When Ga3P2Sb (alloy, F-43m) is measured, the band gap is 1.65 eV (film). With HSE06, we obtain for Ga3P2Sb [Imm2] a theoretical bandgap of 1.4 eV. With HSE06, we obtain for CuZrP2 [P4/nmm] (remark: doubtful: the average over energy may be far from the value at the Fermi level itself, and can even change the other way) a density of states N(E) averaged over approximately E_F ± 0.2 eV of 0.262 states/eV per atom. With PET-OMAD-S (machine-learned potential), we obtain for In4NP3 [R3m] (+3% biaxial (0001) strain at constant perpendicular cell length) (remark: without LO-TO splitting) a highest optical phonon frequency at Γ of 486 cm-1. Measurements on Ca3V2O8 (R3c) find a band gap of 3.55 eV (powder, UV-vis diffuse reflectance). Calculations on Ca3V2O8 [C2/m] with HISS+SOC yield a theoretical bandgap of 5.8 eV. Calculations on In3AlSb2As2 [C2] with HSEsol+SOC yield a cell volume per atom of 29 Å^3/atom. Calculations on Pb2MgSSe2 [Imm2] (uniaxial strain ∥ [100]: +1.5%) with optB88-vdW yield a strain-induced change in total energy of 1.290 meV atom⁻¹ and a uniaxial stress (+ tensile, − compressive) of 1.040 GPa. With r2SCAN+D3(BJ), we obtain for RaSnF6 [R-3] (at a pressure of 12 GPa) (remark: without LO-TO splitting) a highest optical phonon frequency at Γ of 607 cm-1. With HSE06, we obtain for Ga3Al2N4P [Cm] (-2% biaxial strain parallel to (010)) a cell volume per atom of 12 Å^3/atom. Calculations on Cu2SnTe3 [Imm2] (-1.6% biaxial strain in the (001) plane) with HSE12s (remark: doubtful) yield a theoretical E_g^dir of 0.437 eV. With LDA, we obtain for CaCr2As2 [P-3m1] (remark: not the ground state; doubtful: it relaxed to a cell whose proportions differ from the given one's by over 8%) a formation energy of -0.3 eV per atom. Calculations on Sr3V2O8 [R-3m] (-3.6% biaxial strain in the (0001) plane, other dimensions held) with r2SCAN yield an average nearest-neighbor distance ⟨d_NN⟩ of 1.868 Å, a min. V–1NN distance of 1.694 Å and a first-shell V bond distance (max.) of 1.695 Å. With PBEsol, we obtain for GaAl5PAs5 [P3m1] (remark: without LO-TO splitting) a highest optical phonon frequency at Γ of 433 cm-1.